When neutral Ar in an interstitial position in lanthanum tantalum niobium oxide La₂TaNbO₈ in #5 (24-atom supercell, referenced to the pure elements) is calculated with r2SCAN, the energy of formation is 4.5 eV.
We ran LDA on a neutral Si interstitial in SnSi5Ge6 in P2 (24-atom cell, from the pure elements) (remark: doubtful: it includes the strain energy of another functional's geometry) and found that its energy of formation is 3.1 eV.
We ran r2SCAN on a neutral Mo vacancy in Hf2MoFe3 in R-3m (24-atom cell) (remark: not the ground state) and found that its mean density of states in a window of roughly ±0.4 eV centred on E_F is 0.748 states/eV per atom, its spin polarisation of the electronic states near the Fermi level is -6.35 %, its net spin magnetic moment per cell is 20.73 μ_B and its largest local spin magnetic moment μ_spin is 2.526 μ_B.
We ran HSE06 on orthorhombic cobalt diselenide (010) in #58 (17.2-Å-thick slab) and found that its E_vac − E_F is 5.3 eV.
We ran PBEsol+DMFT on a neutral Y monovacancy in MgLa₂YCo intermetallic in #123 (supercell of 30 atoms) and found that its largest local d moment surviving at long times in the paramagnet is 0.074 μ_B and its largest instantaneous d-shell magnetic moment is 1.385 μ_B.
When a (001)-oriented surface of bismuth indium sulfide BiInS₃ in #62 (6.5-Å-thick slab) is calculated with HISS, the calculated direct band gap is 3.202 eV. Experiment gives BiInS3 (Pnma) a band gap of 1.3 eV (film, 500 nm, optical absorption).
When a neutral Ga monovacancy in CuAu-ordered Ga₂AsSb in #115 (32-atom supercell, referenced to the pure elements) is calculated with PBEsol, the energy of formation is 2.2 eV.
When Mg₇InSn₂ intermetallic in #139 is calculated with r2SCAN+D3(BJ), the cell volume per atom is 24 Å³ per atom.
We ran r2SCAN on Ag replacing Ni (site 2 of 4) in MnPt₂Ni₅ intermetallic in #47 (substitution level 1/20) and found that its mean density of states in a window of roughly ±0.4 eV centred on E_F is 0.853 states/eV per atom, its spin polarisation of the electronic states near the Fermi level is -56.40 %, its net spin magnetic moment per cell is 33.16 μ_B and its largest local spin magnetic moment μ_spin is 3.848 μ_B.
We ran HISS on Cl replacing S in Zr₂PS₂ in #166 (substitution level 1/14) and found that its mean density of states in a window of roughly ±0.4 eV centred on E_F is 0.270 states/eV per atom.
We ran vdW-DF-cx on LuNiAl2 in Cmcm (remark: doubtful: it includes the strain energy of another functional's geometry) and found that its ΔH_f is -0.7 eV atom⁻¹.
We ran HSE06 on Ag substituting for Ni in AuNiBi in F-43m (1 in 8) (remark: doubtful: it includes the strain energy of another functional's geometry) and found that its energy of substitution is 0.4 eV.